intermetallic SrCa3Ag6Al2 (R3m, No. 160) by r2SCAN+SOC => volume 22.0 Å^3/atom
Sr2SSe (R-3m, No. 166) by DFT-r2SCAN => volume 29.3 Å^3/atom
intermetallic PtPd2Au (P4/mmm, No. 123) by WC => volume 15.5 Å^3/atom
potassium niobium sulfide (KNbS3) (Amm2, No. 38) by DFT-PBEsol => volume 23.0 Å^3/atom
tantalum tungsten tin sulfide (Ta2WSnS8) (P3m1, No. 156) by r2SCAN+rVV10 => volume 19.9 Å^3/atom
Hg2Cd3Se2Te3 (R3m, No. 160) by r2SCAN+D3(BJ) => volume 32.1 Å^3/atom
beta-cristobalite SiO2 (I-42d, No. 122), (100) in-plane biaxial strain of +1.5% by Tersoff (force field) => volume 16.2 Å^3/atom; vs measured: unstrained SiO2 (P3121): volume = 12.62 Å³/atom (diffraction)
YScAuAg (F-43m) by optB88-vdW => volume 21.7 Å^3/atom
CaYAgTe3 (Cmcm) by DFT-r2SCAN => volume 29.9 Å^3/atom
SnSi2CGe2 (I-4m2, No. 119) by DFT-HSE06 => volume 19.0 Å^3/atom
BaInSnH (P3m1) by DFT (LDA) => volume 24.6 Å^3/atom
Sc5RuAl4 (P4/mmm) by DFT-PBEsol => volume 18.1 Å^3/atom
intermetallic Zn2GaAl (C2/m, No. 12), pressurized to 12 GPa by HISS => volume 14.1 Å^3/atom
intermetallic Hf2ZrRh (P4/mmm, No. 123), [110] axis strained uniaxially by +0.8% by PET-MAD-S 1.6 (machine-learned potential) => volume 19.9 Å^3/atom
Ga3P2As (I-4m2), -3% biaxial strain in the (001) plane by SCAN => volume 20.3 Å^3/atom
barium calcium nickel silicide (BaCaNi2Si2) (P4mm, No. 99) by rev-vdW-DF2 => volume 22.1 Å^3/atom